Calculated properties

| Crystal | Symmetry | System | Method | Remark | ω_max(Γ) [cm-1] | experimental value |
|---|---|---|---|---|---|---|
| intermetallic NiAu8 | I4/mmm, No. 139 | - | EAM (force field) | without LO-TO splitting | 142 | - |
| intermetallic V6MnCo | Pm-3, No. 200 | - | SevenNet-l3i5 (machine-learned potential) | without LO-TO splitting | 312 | - |
| copper magnesium selenide CuMgSe2 | Cmc2_1, No. 36 | - | PET-OMat-S (machine-learned potential) | without LO-TO splitting | 294 | - |
| iron tin selenide Fe3SnSe2 | P6_3/mmc, No. 194 | - | r2SCAN+rVV10 | without LO-TO splitting | 285 | - |
| intermetallic Pt3Au8 | C2/m, No. 12 | - | SevenNet-0 (machine-learned potential) | without LO-TO splitting | 112 | - |
| intermetallic Hf2MnAu9 | P4/mmm, No. 123 | - | PET-OMat-S (machine-learned potential) | without LO-TO splitting | 137 | - |
| LaIrAg | Imma | - | PBEsol | without LO-TO splitting | 254 | - |
| Mn2SiSe4 | I-42m, No. 121 | - | r2SCAN | doubtful: it relaxed to a cell whose proportions differ from the given one's by over 8%; without LO-TO splitting | 417 | - |
| Cu2Ge3Se5 | R-3m, No. 166 | - | PET-MAD-S 1.6 (machine-learned potential) | without LO-TO splitting | 210 | - |
| Ni4GeS4Se | R3m, No. 160 | - | PET-OMat-S (machine-learned potential) | without LO-TO splitting | 261 | - |
| cubic PbCsCl3 | - | (001) in-plane biaxial strain of -1% | PBEsol | without LO-TO splitting | 156 | - |
| hafnium mercury sulfide HfHgS2 | R-3m, No. 166 | - | PET-OMAD-S (machine-learned potential) | without LO-TO splitting | 319 | - |
| hafnium tantalum vanadium germanide HfTaV2Ge2 | P4mm, No. 99 | - | PET-OMAD-S (machine-learned potential) | without LO-TO splitting | 309 | - |
| TaNi5 | F-43m | - | SevenNet-l3i5 (machine-learned potential) | without LO-TO splitting | 383 | - |
| KIn6 | Pm-3m | - | HSE06 | without LO-TO splitting | 242 | - |
| Hf2Pb2C | R-3m | - | HSE06 | without LO-TO splitting | 595 | - |
| plutonium iridium boride PuIr3B2 | P6/mmm, No. 191 | (0001) in-plane biaxial strain of +1.6% | r2SCAN | doubtful; without LO-TO splitting | 650 | - |
| Fe2Ru2Pt4Ni5 | Cm | - | PET-OMat-S (machine-learned potential) | without LO-TO splitting | 253 | - |
| intermetallic Pt3CuAl4 | Pmmm, No. 47 | - | PET-OMat-S (machine-learned potential) | without LO-TO splitting | 315 | - |
| intermetallic AlMo3 | Fm-3m, No. 225 | - | vdW-DF3-opt2 | without LO-TO splitting | 326 | - |
| AuSbTe | C2/c, No. 15 | - | PET-OMAD-S (machine-learned potential) | doubtful: it relaxed to a cell whose proportions differ from the given one's by over 8%; without LO-TO splitting | 159 | highest zone-centre phonon 159 cm⁻¹ (micro-Raman) |
| C16H30Si2 | P-1 | at 2 GPa | r2SCAN+D3(BJ) | without LO-TO splitting | 3162 | - |
| gold cadmium indium selenide AuCd2InSe4 | I-42m, No. 121 | - | r2SCAN | without LO-TO splitting | 206 | - |
| silver silicide Ag4Si3 | I4mm, No. 107 | - | MACE-MPA-0 (machine-learned potential) | without LO-TO splitting | 197 | - |